Simulation summary

In the lab, P (Cmce) at ambient pressure shows a volume of 19.03 Å³/atom (293 K, diffraction). r2SCAN+D3(BJ) gives elemental phosphorus [Fmmm] (at a pressure of 3 GPa) a mean atomic volume of 13.9 A^3/atom.
r2SCAN meta-GGA gives Cu2GaAlO4 [P-3m1] an electron effective mass of 0.56 m₀.